formula & symmetry & system & method & remark & ω$_{max}$(Γ) [cm⁻¹] & measured \\
\hline
LuMoO4Cl & P-1 & +2% biaxial strain in the (001) plane, other dimensions held & DFT-r2SCAN & without LO-TO splitting & 946 & - \\
α-NaFeO2-type SrHfN$_2$ & - & - & DFT-r2SCAN & without LO-TO splitting & 615 & - \\
ottemannite (Sn$_2$S$_3$) & - & - & PET-MAD-S 1.6 (machine-learned potential) & without LO-TO splitting & 323 & - \\
Cd$_2$Sn$_3$O$_8$ & No. 12 & - & SevenNet-0 (machine-learned potential) & without LO-TO splitting & 599 & - \\
Mg$_3$ZnTe$_4$ & No. 215 & - & DFT-PBEsol & without LO-TO splitting & 272 & - \\
Cu$_2$CaGeSe$_4$ & No. 121 & - & PET-MAD-S 1.6 (machine-learned potential) & without LO-TO splitting & 265 & - \\
ScAl2N3 & I-4m2 & -1.5% uniaxial strain along [100] & DFT-PBEsol & without LO-TO splitting & 755 & - \\
AlScN$_2$ & No. 12 & (100) plane strained biaxially by +1.5% & DFT-r2SCAN & without LO-TO splitting & 761 & - \\
NbW$_2$Mo$_5$ & No. 139 & - & PET-OMAD-S (machine-learned potential) & without LO-TO splitting & 270 & - \\
LaHf2Al4 & I4/mmm & - & DFT-PBEsol & without LO-TO splitting & 329 & - \\
rhombohedral Se & No. 148 & - & r2SCAN+D3(BJ) & without LO-TO splitting & 246 & Se (trigonal, P3121): highest zone-centre phonon = 237 cm⁻¹ (A1 mode, Raman scattering) \\
moissanite-6H (SiC) & - & (10-10) plane strained biaxially by -0.5% & DFT-PBEsol & without LO-TO splitting & 943 & unstrained SiC (3-layer polytype, F-43m): highest zone-centre phonon = 795 cm⁻¹ (Raman) \\
K$_2$CuIrH$_6$ & No. 164 & - & rev-vdW-DF2 & without LO-TO splitting & 1918 & - \\
Ga$_2$AlAs$_3$ & No. 156 & at 2 GPa & DFT-PBEsol & without LO-TO splitting & 375 & - \\
AsS$_2$ & No. 12 & using the SbS$_2$ cell parameters & rVV10 & without LO-TO splitting & 444 & - \\
Sc$_3$HfNb$_2$P$_6$ & No. 12 & - & PET-OMAD-S (machine-learned potential) & without LO-TO splitting & 385 & - \\